Simulation summary

Compound  Symmetry  Theory  Computed Eg [eV]  observed
monoclinic fergusonite NbLuO₄  -  G0W0 with spin-orbit coupling  5.8  -
TlCl  Pm-3m  PBE0  3.6  band gap = 3.22 eV (indirect)
Al₂TeSe₄  I4/m, No. 87  HSE06  2.2  -
In₂Te₂S  R3m, No. 160  HSE06  1.3  -
antiperovskite BiSr₃N  -  HSE06  0.9  band gap = 0.89 eV (powder, diffuse reflectance)
PbSbO₂I  I4mm, No. 107  HSE06+D3  2.2  PbSbO2I (alloy, I4/mmm): band gap = 2.48 eV (UV/Vis diffuse reflectance)
ordered Ga₀.₅Al₀.₅Sb  I4̄2d, No. 122  G0W0 with spin-orbit coupling  1.3  -
MnCo₄S₈  C2/m, No. 12  HSE06  0.0  -
Ti₂Tl₂O₅  C2/m, No. 12  HSE06  3.3  -
TaLiTeO₆  R3, No. 146  HSE06  4.3  -
KLiZnS2  I-4m2  DD-r²SCANH with spin-orbit coupling  4.7  -
V₃IrO₉  C2/c, No. 15  r²SCAN+U  0.8  -
Al4SiC4  P63mc  r²SCANh  2.0  band gap = 2.4 eV (hexagonal, single crystal, UV-Vis-NIR transmittance)
Al4CO4  Cmc21  HSE06  5.2  -
PbSbO₂Cl  Cmcm, No. 63  r²SCAN+rVV10  2.3  -
epsilon-ZnO₂H₂  -  HSE06+D3  4.9  -
Ba6CeO8  Fm-3m  HSE06  4.2  -
Ti₂Rb₂O₅  C2/m, No. 12  HSE06  5.3  -
SnSi2O6  C2/c  r2SCAN  4.1  -
RbSbF6  R-3  an optimally tuned hybrid with spin-orbit coupling  11.1  -
PdSeS  P2₁2₁2₁, No. 19  HSE06+D3  0.7  PdSeS (PdS2 type): band gap = 0.65 eV
Ga₂BaAs₂  P2₁/c, No. 14  HSE06  1.7  -
InCuSeS  I2₁2₁2₁, No. 24  r²SCAN+rVV10  0.2  InCuSeS (alloy, I-42d): band gap = 1.2 eV
Y2Hf2O5Se2  I4/mmm  DD-RSH-CAM with spin-orbit coupling  3.4  -
Cu₉S₅  R3̄m, No. 166  r2SCAN  0.0  -
PaK₂F₇  C2/c, No. 15  DD-RSH-CAM with spin-orbit coupling  10.3  -
Zn4MnSe4S  Imm2  HSE06  2.7  -
LaRhTeO6  P-31c  r2SCAN  2.5  -
Ru₃Mg₂O₈  C2/m, No. 12  r2SCAN  0.3  -